First-principles data

compound & space group & theory & magnetization M [μB/atom] & experiment \\
\hline
Nb2 S2 Se4 Ti1 & #160 & r²SCAN+rVV10 & 0.19 & - \\
potassium iron sulfide (KFe2S2) & #139 & r²SCAN & 0.00 & - \\
Br1 O1 V1 & #59 & r²SCAN+U+rVV10 & 0.00 & - \\
potassium copper americium sulfide (KCuAm2S4) & #63 & r²SCAN & 1.50 & - \\
intermetallic CrPd5Cu4 & #123 & r²SCAN & 0.00 & - \\
calcium cobalt nitride (Ca7CoN6) & #60 & r²SCAN & 0.00 & - \\
La1 Ni1 O6 Sr1 Ta1 & #8 & r²SCAN+U & 0.04 & - \\
intermetallic Y2CoAl & #123 & r²SCAN & 0.00 & - \\
zinc manganese fluoride (ZnMnF5) & #15 & r²SCAN+U & 0.00 & - \\
iron copper antimonide (FeCuSb) & #12 & r²SCAN & 0.00 & FeCuSb (P4/nmm): saturation moment per atom 0.5667 μB (polycrystal, 2 K, SQUID magnetometry) \\
As3 Ni12 Si1 & #123 & r²SCAN & 0.06 & - \\
thallium magnesium neptunium bromide (TlMgNpBr6) & #163 & r²SCAN+rVV10 & 0.44 & - \\
Mn1 N3 O6 Rb1 & #146 & r²SCAN+U & 0.00 & - \\
uranium plutonium nitride (U3PuN4) & #65 & r²SCAN & 0.43 & - \\
intermetallic Y5Al3 & #140 & r²SCAN & 0.14 & - \\
Co2Ni5Pt5 & C2/m & r²SCAN & 0.84 & - \\
scandium nickel carbide (Sc4NiC2) & #63 & r²SCAN & 0.23 & - \\
K2Mn(SeO3)2 & R-3m & r²SCAN+U & 0.00 & - \\
intermetallic CrRh12Ir3 & #123 & r²SCAN & 0.11 & - \\
NaPu2F8 & P-1 & r²SCAN+U & 0.82 & - \\
LaY2Al & P4/mmm & r²SCAN & 0.00 & - \\
Ca2 Ni1 O6 Te1 & #14 & r²SCAN+U & 0.00 & - \\
Co1 Na1 O8 S2 & #12 & r²SCAN+U & 0.00 & - \\
Ca2Fe3O8 & P-1 & r²SCAN+U & 0.00 & - \\